First-principles data

LiAg2SbSe4 (I-4)
functional: r2SCAN
lattice constant a: 6.037 Å
lattice constant c: 11.71 Å
density: 5.138 g/cm³
mean distance to the nearest neighbour: 2.556 Å

TlAgCdS2 (P2/c)
functional: PBEsol
lattice constant a: 6.791 Å
lattice constant b: 5.441 Å
lattice constant c: 6.947 Å
density: 6.549 g/cm³
mean distance to the nearest neighbour: 2.544 Å
β of the conventional cell: 105.1 °

SrLa2Te2F4 (I4/mmm)
functional: HSE06
lattice constant a: 4.231 Å
lattice constant c: 21.24 Å
density: 6.085 g/cm³
mean distance to the nearest neighbour: 2.716 Å
shortest distance from La to its first shell of neighbours: 2.639 Å
longest distance from La to its first shell of neighbours: 2.639 Å

ZrV2C (Cmcm), -2.4% biaxial strain in the (010) plane
functional: r2SCAN
lattice constant a: 3.099 Å
lattice constant b: 9.429 Å
lattice constant c: 6.837 Å
density: 6.819 g/cm³
mean distance to the nearest neighbour: 2.252 Å
shortest distance from C to its first shell of neighbours: 2.150 Å

TiMn2S6 (P-3m1)
functional: rev-vdW-DF2
lattice constant a: 3.346 Å
lattice constant c: 16.29 Å
density: 3.682 g/cm³
mean distance to the nearest neighbour: 2.356 Å

BiNiO3 (R3c), -1% uniaxial strain along [0001]
functional: r2SCAN
lattice constant a: 5.444 Å
lattice constant c: 13.10 Å
density: 9.356 g/cm³
mean distance to the nearest neighbour: 2.020 Å
shortest distance from Ni to its first shell of neighbours: 1.937 Å
longest distance from Ni to its first shell of neighbours: 1.955 Å

YAuOS (Cmme), +1% biaxial strain in the (001) plane
functional: HSE06
lattice constant a: 5.631 Å
lattice constant b: 5.661 Å
lattice constant c: 8.946 Å
density: 7.779 g/cm³
mean distance to the nearest neighbour: 2.318 Å
shortest distance from Y to its first shell of neighbours: 2.258 Å

4H-ZnS (P63mc), -2% uniaxial strain along [1-100]
functional: HSE06
lattice constant a: 3.785 Å
lattice constant c: 12.57 Å
density: 4.096 g/cm³
mean distance to the nearest neighbour: 2.335 Å
shortest distance from Zn to its first shell of neighbours: 2.334 Å
longest distance from Zn to its first shell of neighbours: 2.348 Å
experimental value: unstrained ZnS (4H, P63mc): a = 3.814, c = 12.46 Å; unstrained ZnS (hexagonal, P63mc): density 3980 kg/m³ (298 K)

CaRhCoP2 (I-4m2)
functional: r2SCAN
lattice constant a: 3.965 Å
lattice constant c: 9.542 Å
density: 5.841 g/cm³
mean distance to the nearest neighbour: 2.463 Å
shortest distance from Co to its first shell of neighbours: 2.317 Å
longest distance from Co to its first shell of neighbours: 2.317 Å

Nb16CuPt (Cmmm), +0.8% biaxial strain in the (010) plane
functional: r2SCAN
lattice constant a: 10.01 Å
lattice constant b: 13.66 Å
lattice constant c: 4.635 Å
density: 9.145 g/cm³
mean distance to the nearest neighbour: 2.785 Å
shortest distance from Pt to its first shell of neighbours: 2.818 Å

Co6PtGe4 (P3m1), +1.5% biaxial strain in the (0001) plane
functional: PBEsol
lattice constant a: 4.008 Å
lattice constant c: 10.21 Å
density: 9.807 g/cm³
mean distance to the nearest neighbour: 2.353 Å
shortest distance from Co to its first shell of neighbours: 2.309 Å
longest distance from Co to its first shell of neighbours: 2.868 Å

La2PtAs2 (P63/mmc), -1.5% biaxial strain in the (0001) plane
functional: r2SCAN
lattice constant a: 4.309 Å
lattice constant c: 15.54 Å
density: 8.273 g/cm³
mean distance to the nearest neighbour: 2.846 Å
shortest distance from La to its first shell of neighbours: 3.084 Å
longest distance from La to its first shell of neighbours: 3.232 Å

orthorhombic SiSe2 (Ibam), +3% biaxial strain in the (001) plane
functional: r²SCAN+D3(BJ)
lattice constant a: 6.122 Å
lattice constant b: 9.958 Å
lattice constant c: 5.834 Å
density: 3.474 g/cm³
mean distance to the nearest neighbour: 2.282 Å
shortest distance from Si to its first shell of neighbours: 2.282 Å
experimental value: SiSe2 (Ibam): a = 5.76, b = 6.03, c = 9.76 Å (diffraction, on the paper's own axes); unstrained SiSe2 (Ibam): density 3.65 g/cm³

TiMoN (I41md)
functional: r2SCAN
lattice constant a: 4.233 Å
lattice constant c: 8.042 Å
density: 7.273 g/cm³
mean distance to the nearest neighbour: 2.068 Å
shortest distance from Ti to its first shell of neighbours: 2.059 Å
longest distance from Ti to its first shell of neighbours: 2.117 Å

PbCd2Se2Te (Immm)
functional: r2SCAN
lattice constant a: 4.173 Å
lattice constant b: 6.218 Å
lattice constant c: 12.53 Å
density: 7.328 g/cm³
mean distance to the nearest neighbour: 2.863 Å

Ta4VMn5 (P4/mmm), +2% biaxial strain in the (001) plane
functional: r2SCAN
lattice constant a: 3.072 Å
lattice constant c: 14.90 Å
density: 12.39 g/cm³
mean distance to the nearest neighbour: 2.627 Å
shortest distance from Ta to its first shell of neighbours: 2.646 Å
longest distance from Ta to its first shell of neighbours: 3.072 Å